Simulation summary

With HSE06, we obtain for 3R-MoSe2 an electronic permittivity of 12.6, a refractive index of 3.55, a birefringence of 1.408, a reflectance below the gap of 0.315 and an electronic polarisability of 11.8 Å³ per formula unit. In the lab, MoSe2 (2H, P63/mmc) shows an electronic permittivity of 17.1 (in the basal plane, infrared reflectivity). In the lab, MoSe2 (P63/mmc) shows a refractive index of 4.22. In the lab, MoSe2 (layered, uniaxial, P63/mmc) shows a size of the birefringence of 1.44 (at 1550 nm, optically negative, spectroscopic ellipsometry).
With HSE06, we obtain for Sr3Mg2Cu2P4 (space group P-3m1) an electronic permittivity of 8.10, a refractive index of 2.85, a birefringence of 0.213, a reflectance below the gap of 0.230 and an electronic polarisability of 40.2 Å³ per formula unit.
With r2SCAN and r2SCAN+rVV10, we obtain for Rb2Te2 (space group P-62m) an electronic permittivity of 4.00, an ionic permittivity of 1.84, a refractive index of 2.00, a birefringence of 0.635, a reflectance below the gap of 0.111 and an electronic polarisability of 22.3 Å³ per formula unit.
Calculations on BaGa2GeO6 (space group C2/c) with HSE06 yield an electronic permittivity of 3.02, a refractive index of 1.74, a birefringence of 0.100, a reflectance below the gap of 0.073 and an electronic polarisability of 14.6 Å³ per formula unit.
Calculations on Sr4PtO6 (space group R-3c) with HSE06 yield an electronic permittivity of 4.02, a refractive index of 2.00, a birefringence of 0.055, a reflectance below the gap of 0.112 and an electronic polarisability of 19.6 Å³ per formula unit.
With r2SCAN and r2SCAN+rVV10, we obtain for BaZnGeSe4 (space group Ama2) an electronic permittivity of 5.66, an ionic permittivity of 3.49, a refractive index of 2.38, a birefringence of 0.255, a reflectance below the gap of 0.166 and an electronic polarisability of 29.0 Å³ per formula unit.
With HSE06, we obtain for Mg3P2 (space group Ia-3) an electronic permittivity of 6.38, a refractive index of 2.53, a birefringence of 0.000, a reflectance below the gap of 0.187 and an electronic polarisability of 16.6 Å³ per formula unit.
With r2SCAN+U and HSE06, we obtain for RbCr(C2O4)2·2H2O (space group C2/m) an electronic permittivity of 2.33, an ionic permittivity of 2.01, a refractive index of 1.53, a birefringence of 0.246, a reflectance below the gap of 0.043 and an electronic polarisability of 17.9 Å³ per formula unit.
With HSE06, we obtain for t-AlF3 an electronic permittivity of 1.83, a refractive index of 1.35, a birefringence of 0.003, a reflectance below the gap of 0.022 and an electronic polarisability of 2.42 Å³ per formula unit. In the lab, AlF3 (R-3c) shows a refractive index of 1.38 (average index).
Calculations on Ti3O3N2 (space group Cmcm) with HSE06 yield an electronic permittivity of 6.79, a refractive index of 2.61, a birefringence of 0.369, a reflectance below the gap of 0.198 and an electronic polarisability of 14.4 Å³ per formula unit.
With HSE06, we obtain for Ag2Ga2TeS3 (space group C2) an electronic permittivity of 6.50, a refractive index of 2.55, a birefringence of 0.093, a reflectance below the gap of 0.191 and an electronic polarisability of 29.1 Å³ per formula unit.
With HSE06, we obtain for Cs2Hg3I8 (space group Cm) an electronic permittivity of 4.07, a refractive index of 2.02, a birefringence of 0.059, a reflectance below the gap of 0.114 and an electronic polarisability of 69.9 Å³ per formula unit.
With r2SCAN and r2SCAN+rVV10, we obtain for Th(SO4)(TeO3) (space group P2_1/c) an electronic permittivity of 3.62, an ionic permittivity of 8.59, a refractive index of 1.90, a birefringence of 0.133, a reflectance below the gap of 0.097 and an electronic polarisability of 15.2 Å³ per formula unit.
With r2SCAN, we obtain for Li3SbO4 (space group P2/c) an electronic permittivity of 3.28, an ionic permittivity of 9.55, a refractive index of 1.81, a birefringence of 0.109, a reflectance below the gap of 0.083 and an electronic polarisability of 7.76 Å³ per formula unit.
Calculations on beta-Cu2HgI4 with r2SCAN and r2SCAN+rVV10 yield an electronic permittivity of 6.47, an ionic permittivity of 2.75, a refractive index of 2.54, a birefringence of 0.034, a reflectance below the gap of 0.190 and an electronic polarisability of 34.6 Å³ per formula unit. Experimentally, Cu2HgI4 (I-42m) has a refractive index of 2.168 (film, at 1064 nm).
Calculations on NaH2PO4·H2O (space group Pna2_1) with HSE06 yield an electronic permittivity of 2.16, a refractive index of 1.47, a birefringence of 0.034, a reflectance below the gap of 0.036 and an electronic polarisability of 7.22 Å³ per formula unit. As measured, NaH2PO4·H2O (Pna21) has a refractive index of 1.456. As measured, NaPO3(H2O)2 (triclinic) has a size of the birefringence of 0.009 (at 589 nm).
With r2SCAN, we obtain for Sr5Mo2N7 (space group P-1) an electronic permittivity of 5.32, an ionic permittivity of 9.05, a refractive index of 2.31, a birefringence of 0.123, a reflectance below the gap of 0.156 and an electronic polarisability of 35.2 Å³ per formula unit.
With HSE06, we obtain for AgScS2 (space group P-3m1) an electronic permittivity of 7.69, a refractive index of 2.77, a birefringence of 0.009, a reflectance below the gap of 0.221 and an electronic polarisability of 12.7 Å³ per formula unit.
With HSE06, we obtain for Ca2InRuO6 (space group P2_1/c) an electronic permittivity of 5.11, a refractive index of 2.26, a birefringence of 0.050, a reflectance below the gap of 0.149 and an electronic polarisability of 16.7 Å³ per formula unit.
Calculations on Sr2MgIrO6 (space group Fm-3m) with HSE06 yield an electronic permittivity of 5.20, a refractive index of 2.28, a birefringence of 0.000, a reflectance below the gap of 0.152 and an electronic polarisability of 17.1 Å³ per formula unit.
With r2SCAN and r2SCAN+rVV10, we obtain for Bi2TeS2 (space group R-3m) an electronic permittivity of 15.5, an ionic permittivity of 63.7, a refractive index of 3.94, a birefringence of 1.178, a reflectance below the gap of 0.354 and an electronic polarisability of 28.6 Å³ per formula unit.
Calculations on KSrAsO4·8H2O (space group I41md) with r2SCAN yield an electronic permittivity of 2.31, an ionic permittivity of 2.71, a refractive index of 1.52, a birefringence of 0.017, a reflectance below the gap of 0.043 and an electronic polarisability of 21.5 Å³ per formula unit.
Calculations on Ba2Ca2BiSbS (space group I4mm) with HSE06 yield an electronic permittivity of 8.58, a refractive index of 2.93, a birefringence of 0.183, a reflectance below the gap of 0.241 and an electronic polarisability of 42.4 Å³ per formula unit.
Calculations on Sr3CoN3 (space group P6_3/m) with HSE06 yield an electronic permittivity of 6.52, a refractive index of 2.55, a birefringence of 0.595, a reflectance below the gap of 0.191 and an electronic polarisability of 20.5 Å³ per formula unit.
Calculations on KTi2F7 (space group P2/m) with r2SCAN+U and HSE06 yield an electronic permittivity of 2.35, an ionic permittivity of 6.83, a refractive index of 1.53, a birefringence of 0.032, a reflectance below the gap of 0.044 and an electronic polarisability of 9.84 Å³ per formula unit.
With HSE06, we obtain for Ba2Cu2TeSeF2 (space group P4mm) an electronic permittivity of 5.34, a refractive index of 2.31, a birefringence of 0.371, a reflectance below the gap of 0.157 and an electronic polarisability of 24.6 Å³ per formula unit.
With r2SCAN and r2SCAN+rVV10, we obtain for matlockite-type BaBrF (space group P4/nmm) an electronic permittivity of 3.10, an ionic permittivity of 4.95, a refractive index of 1.76, a birefringence of 0.020, a reflectance below the gap of 0.076 and an electronic polarisability of 7.35 Å³ per formula unit. As measured, BaBrF (P4/nmm) has a refractive index of 1.724 (powder, at 589 nm, along c, grain immersion in white light).
With r2SCAN, we obtain for Ho3CuGeS7 (space group P63) an electronic permittivity of 7.12, an ionic permittivity of 7.85, a refractive index of 2.67, a birefringence of 0.034, a reflectance below the gap of 0.207 and an electronic polarisability of 38.7 Å³ per formula unit.
With r2SCAN and PBEsol, we obtain for KGd2CuS4 (space group Cmcm) an electronic permittivity of 7.01, an ionic permittivity of 8.11, a refractive index of 2.65, a birefringence of 0.320, a reflectance below the gap of 0.204 and an electronic polarisability of 29.7 Å³ per formula unit.
With r2SCAN, we obtain for calcium-ferrite-type CaGa2O4 (space group Pnma) an electronic permittivity of 3.96, an ionic permittivity of 10.4, a refractive index of 1.99, a birefringence of 0.035, a reflectance below the gap of 0.110 and an electronic polarisability of 8.52 Å³ per formula unit. Experiment gives CaGa2O4 (phase not stated) a refractive index of 1.778 (at 589 nm, greatest principal value).
Calculations on Bi2FeAlO6 (space group R3) with HSE06 yield an electronic permittivity of 5.64, a refractive index of 2.38, a birefringence of 0.080, a reflectance below the gap of 0.166 and an electronic polarisability of 17.2 Å³ per formula unit.
Calculations on Bi3O5 (space group P-1) with r2SCAN (remark: has imaginary modes) yield an electronic permittivity of 5.96, a refractive index of 2.44, a birefringence of 0.264, a reflectance below the gap of 0.175, an electronic polarisability of 19.9 Å³ per formula unit and a highest polar longitudinal frequency of 594 cm-1.